Experiment gives BaFe2As2 (I4/mmm) a volume of 20.43 Å³/atom (293 K, diffraction).
Q: What does PBE give for tetragonal BaFe2As2 (I4/mmm) (remark: doubtful)?
A: The V/N is 19.8 Å³ per atom.

Q: What does r2SCAN+SOC give for a Ga-on-Si substitution ($\mathrm{Ga_{Si}}$) in fluorite-type cobalt disilicide (1 of 16 replaced)?
A: The DOS within ~0.4 eV of E$_F$ is 0.368 states/eV per atom.

Q: What does vdW-DF give for the (11-20) surface of WMoC (P3m1) (6.1 Å film) (remark: doubtful: it includes the strain energy of another functional's geometry)?
A: The E$_{surf}$ is 2.97 J m-2.

Q: What does LDA give for Ti4Ni4SiGe3 (Pm)?
A: The formation energy from the elements is -0.77 eV per atom.

Task: estimate the PBE result for the (100) surface plane of monoclinic AlAu (P2$_1$/m, #11) (d$_{slab}$ = 12.8 Å).
Answer: work function 4.34 eV

Task: estimate the r2SCAN+D3(BJ) result for a two-dimensional crystal of o-silicon diphosphide (Pbam, #55) (2L).
Answer: EA 4.20 eV

Q: What does TPSS give for Ge5Si9 (C2) (remark: doubtful: it includes the strain energy of another functional's geometry)?
A: The formation energy from the elements is 0.01 eV per atom.

Q: What does HSE06@PBE give for the (100) surface plane of orthorhombic BaCsI$_3$ (Pnma, #62) (d$_{slab}$ = 9.1 Å)?
A: The ionisation energy is 6.64 eV.